Computed values

We ran HSE06 on CdPdScZn [F-43m, no. 216] and found that its cell volume per atom is 17.6 Å3/atom.

When Sr2In2O5 [I-42m] is calculated with r2SCAN, the electron band mass is 0.32 m_0.

When SrMg2AsP [P3m1] (1 + 1 superlattice) is calculated with PBEsol+D3, the ΔE_f is -1.03 eV atom⁻¹.

When Zn5STe4 [I-4m2] is calculated with Stillinger-Weber (force field), the bulk modulus B is 65 GPa.

When AsBaInO6Sr [F-43m, no. 216] is calculated with r2SCAN, the lowest zone-center optical phonon frequency (negative if imaginary) is -65.05 1/cm and the birefringence (n_e − n_o) is 0.000.

We ran HSE06 on Y2NiSi [Amm2] (on the lattice of Y2IrSi) and found that its average DOS within approximately ±0.2 eV of the Fermi level is 0.798 states/eV per atom and its ⟨v_F⟩ is 2.656 10⁵ m/s.

When CsF6LiTi [P312, no. 149] is calculated with SevenNet-0 (machine-learned potential) (remark: without LO-TO splitting), the ω_max(Γ) is 580 1/cm.

When AgAuCu2 [P2/m, no. 10] is calculated with HSE06 (remark: without LO-TO splitting), the ω_max(Γ) is 200 1/cm.

We ran r2SCAN on Ba2I2MgSe2 [I4/mmm, no. 139] (cell parameters taken from Ba2MgS2I2) and found that its lowest zone-center optical phonon frequency (negative if imaginary) is 49.67 1/cm, its mean electronic dielectric constant ε_∞ is 4.729, its mean long-wavelength refractive index is 2.175 and its birefringence (n_e − n_o) is -0.006.

When Nb7Ta2 [C2/m, no. 12] ((100) biaxial strain, ε = -2%) is calculated with r2SCAN, the distance from niobium to the furthest atom in its first coordination sphere is 3.345 Å and the out-of-plane strain normal to (100) is 2.987 %.

When CdF6LiRb [P312, no. 149] is calculated with vdW-DF-C09, the average DOS within approximately ±0.2 eV of the Fermi level is 1.140 states/eV per atom, the Voigt–Reuss–Hill shear modulus is 6.31 GPa, the aggregate Young's modulus Y (VRH) is 17.67 GPa, the elastic constant C11 is 37.64 GPa, the elastic constant C12 is 30.25 GPa and the elastic constant C13 is 23.68 GPa.

When AlCaGeH [P3m1, no. 156] is calculated with LDA (VWN), the theoretical band gap is 0.37 eV.

We ran PBEsol on SrCaO4 [P2/c] and found that its mean electronic dielectric constant ε_∞ is 3.439 and its mean long-wavelength refractive index is 1.854.

We ran HSE06 on YAlO2S [P4mm] (on the lattice of BiAlO2S) and found that its theoretical band gap is 4.37 eV.

When Cu3PY [P4mm, no. 99] is calculated with WC, the average DOS within approximately ±0.2 eV of the Fermi level is 0.378 states/eV per atom.

We ran MACE-MPA-0 (machine-learned potential) on Ag2PbTe4Zn [I-42m, no. 121] and found that its lowest zone-center optical phonon frequency (negative if imaginary) is 30.48 1/cm.

When Al2As2BP [I-4m2, no. 119] is calculated with LDA, the electron band mass is 0.36 m_0.

We ran PBEsol on TaIr2Ga [P4/mmm] and found that its ΔE_f is -0.59 eV atom⁻¹.

We ran PET-MAD-S 1.6 (machine-learned potential) on Fr2Au2SeS [Amm2] (remark: doubtful: it relaxed to a cell whose proportions differ from the given one's by over 8%) and found that its cell volume per atom is 37.4 Å3/atom.

We ran HSE06 on ordered Na0.5Li0.5SnBr3 [R3, no. 146] and found that its theoretical band gap is 3.62 eV.

We ran PBEsol on ordered NaSn0.5Ge0.5Br3 [R3, no. 146] and found that its ΔE_f is -1.14 eV atom⁻¹.

When Al2O4Sr [P21/m, no. 11] is calculated with PBEsol, the Voigt–Reuss–Hill shear modulus is 84.01 GPa, the aggregate Young's modulus Y (VRH) is 212.7 GPa, the max. Γ phonon freq. (computed cell) is 686.6 1/cm, the Poisson's ratio (Hill) is 0.266, the longitudinal wave velocity of the polycrystalline aggregate is 7.734 km/s and the transverse wave speed c_T in a polycrystalline solid is 4.366 km/s.

We ran PBEsol on ScPt2Zn3 [P6/mmm] and found that its bulk modulus B is 149 GPa.

We ran r2SCAN+SOC on ordered Ca3In0.5Ga0.5O [Fm-3m, no. 225] (external pressure of 2 GPa) and found that its cell volume per atom is 21.6 Å3/atom.

We ran r2SCAN on Al3PdZr2 [R-3m, no. 166] (+3% uniaxial deformation along [1-100]) and found that its cell volume per atom is 17.6 Å3/atom.

When Na6OSe2 [P-3m1] is calculated with PBEsol, the ΔE_f is -1.07 eV atom⁻¹.

When BBrCd2ClO3Tl [R3, no. 146] is calculated with r2SCAN, the ΔE_f is -1.59 eV atom⁻¹.

When beta-Al2O5Ti [Cmcm, no. 63] is calculated with B1WC, the theoretical minimum direct band gap is 4.821 eV.

We ran HISS on Fe4Ir [I4/m, no. 87] (+3% uniaxial deformation along [110]) and found that its magnetization M is 2.65 Bohr magnetons per atom.

We ran r2SCAN on wurtzite ZnO [P63mc] and found that its cell volume per atom is 11.9 Å3/atom. In the lab, ZnO (P63mc) shows a volume of 11.80 Å³/atom (diffraction).

When O16Ta3VZn6 [Cm, no. 8] is calculated with r2SCAN, the cell volume per atom is 11.9 Å3/atom.

When AuO4Sb [C2/c, no. 15] is calculated with r2SCAN, the ΔE_f is -0.80 eV atom⁻¹.